Computed values

theta-Al2O3 (C2/m), +1% uniaxial strain along [010] by DFT (r2SCAN) => cell volume per atom 9 Å³/atom; vs experimental value: unstrained Al2O3 (C2/m): volume = 9.37 Å³/atom (diffraction)
HfTaGe2 (P4/mmm) by WC => cell volume per atom 19 Å³/atom
Sn6SiO8 (P63mc) by PET-OMat-S (machine-learned potential) => cell volume per atom 19 Å³/atom; vs experimental value: volume = 18.77 Å³/atom (diffraction)
In6GaPAs6 (R3m) by DFT (PBEsol) => cell volume per atom 27 Å³/atom
LiNbSe3 (C2/c) by DFT (PBEsol) => cell volume per atom 21 Å³/atom
Pt3NiGeSi3 (Pm), at p = 5 GPa by DFT (PBEsol) => cell volume per atom 14 Å³/atom
Hf4S5TeSe2 (Cm) by DFT (r2SCAN) => cell volume per atom 25 Å³/atom
PbSrHfTiO6 (Pmm2) by SevenNet-l3i5 (machine-learned potential) => cell volume per atom 14 Å³/atom
CsPbClBr2 (P4/mmm), at 2 GPa by WC => cell volume per atom 37 Å³/atom
PbSrF4 (R-3m) by optB88-vdW => cell volume per atom 17 Å³/atom
CdZnSn2O6 (R3), R3 configuration, 50% heteroatomic pairs by r2SCAN+rVV10 => cell volume per atom 12 Å³/atom
PtPdSi (F-43m), biaxial ε∥ = -1.5%, (001) plane by DFT (PBEsol) => cell volume per atom 15 Å³/atom
NbW (Pm-3m) by DFT (PBE) => cell volume per atom 17 Å³/atom
SiO2 (C2), +1% biaxial strain in the (001) plane by Tersoff (force field) => cell volume per atom 19 Å³/atom; vs experimental value: unstrained SiO2 (P3121): volume = 12.62 Å³/atom (diffraction)
YbTiWO6 (P4mm) by SevenNet-l3i5 (machine-learned potential) => cell volume per atom 13 Å³/atom
NbP (I4_1md), biaxial ε∥ = -3%, (110) plane by DFT (r2SCAN) => cell volume per atom 15 Å³/atom